Simulation summary

PBEsol run on triclinic SnGeSi10 in P1, no. 1 finished: atomic volume = 21 A^3/atom
PBE run on rhombohedral AlRu in R-3m, no. 166 finished: atomic volume = 14 A^3/atom [experimental value: AlRu (Pm-3m): volume = 13.39 Å³/atom (diffraction)]
PBEsol run on rock-salt MgSe in Fm-3m, no. 225 finished: atomic volume = 20 A^3/atom
rigid-ion Morse (force field) run on orthorhombic GeSiO4 in Pmn2_1, no. 31 finished: atomic volume = 9 A^3/atom
PBE run on Sn3GeF8 in C2 finished: atomic volume = 20 A^3/atom
MACE-MPA-0 (machine-learned potential) run on triclinic Sc2Al3InN6 in P1, no. 1 finished: atomic volume = 13 A^3/atom
PBE+D4 run on trigonal S in P3_121, no. 152 finished: atomic volume = 23 A^3/atom [experimental value: S (Fddd): volume = 25.76 Å³/atom (298 K, diffraction)]
PBE run on B20 RuGe in P213 finished: atomic volume = 15 A^3/atom
PBE run on orthorhombic Rb2Pd3Te4 in Fddd, no. 70 finished: atomic volume = 33 A^3/atom
r2SCAN run on Zn5S2Te3 in R3m finished: atomic volume = 25 A^3/atom
PBEsol run on trigonal Al2NP in P3m1, no. 156 finished: atomic volume = 15 A^3/atom
PET-OMat-S (machine-learned potential) run on hexagonal Gd2O3 in P-3m1, no. 164 finished: atomic volume = 14 A^3/atom [experimental value: Gd2O3 (Ia-3): volume = 15.70 Å³/atom (diffraction)]
MACE-MPA-0 (machine-learned potential) run on monoclinic Mg3Zn3S2Se3Te in Pm, no. 6 finished: atomic volume = 25 A^3/atom
TPSS run on monoclinic Pd3AgCu2Sn2 in Pm, no. 6 finished: atomic volume = 16 A^3/atom
PET-MAD-S 1.6+D3(BJ) (machine-learned potential) run on tetragonal BaSrF4 in P4/mmm, no. 123 finished: atomic volume = 18 A^3/atom
PBE+D3(BJ) run on tetradymite-type Sb2SeTe2 finished: atomic volume = 30 A^3/atom [experimental value: volume = 30.32 Å³/atom (302 K, diffraction)]
SevenNet-l3i5 (machine-learned potential) run on Ca3GaAl2Sb in Imm2 finished: atomic volume = 27 A^3/atom
EAM (force field) run on FeCoPd in I4mm (remark: doubtful: it relaxed to a cell whose proportions differ from the given one's by over 8%) finished: atomic volume = 13 A^3/atom
PBE run on cubic perovskite SrTiO3 finished: atomic volume = 12 A^3/atom [experimental value: volume = 11.85 Å³/atom (diffraction)]
MACE-MPA-0 (machine-learned potential) run on tetragonal WSi2 in I4/mmm finished: atomic volume = 14 A^3/atom [experimental value: volume = 13.48 Å³/atom (diffraction)]
PBEsol run on hexagonal CrNi3 in P-6m2, no. 187 finished: atomic volume = 11 A^3/atom
PBE run on monoclinic ZnSnO3 in C2/m, no. 12 finished: atomic volume = 13 A^3/atom
SevenNet-l3i5 (machine-learned potential) run on hexagonal NbMoB4 in P6/mmm, no. 191 finished: atomic volume = 9 A^3/atom
MACE-MPA-0 (machine-learned potential) run on monoclinic Ti3CN2 in P2_1/m, no. 11 finished: atomic volume = 10 A^3/atom
PBEsol run on orthorhombic InAlN2 in Pna2_1, no. 33 finished: atomic volume = 13 A^3/atom
SevenNet-0 (machine-learned potential) run on orthorhombic MgSnGeO5 in Amm2, no. 38 finished: atomic volume = 12 A^3/atom
PET-OMAD-S (machine-learned potential) run on monoclinic MgSb2O6 in C2/m, no. 12 finished: atomic volume = 13 A^3/atom [experimental value: MgSb2O6 (P42/mnm): volume = 10.97 Å³/atom (diffraction)]
PBEsol run on L12 Pd3Au in Pm-3m finished: atomic volume = 15 A^3/atom
PBEsol run on orthorhombic CuTaS3 in Pnma, no. 62 finished: atomic volume = 19 A^3/atom [experimental value: volume = 19.80 Å³/atom (diffraction)]
SevenNet-l3i5+D3(BJ) (machine-learned potential) run on GaS in R-3m finished: atomic volume = 21 A^3/atom [experimental value: GaS (P63/mmc): volume = 21.57 Å³/atom (diffraction)]
PBEsol run on GaAlPSb in R3m finished: atomic volume = 25 A^3/atom
PBE run on ZnAl2S4 in Fd-3m finished: atomic volume = 18 A^3/atom [experimental value: volume = 17.88 Å³/atom (diffraction)]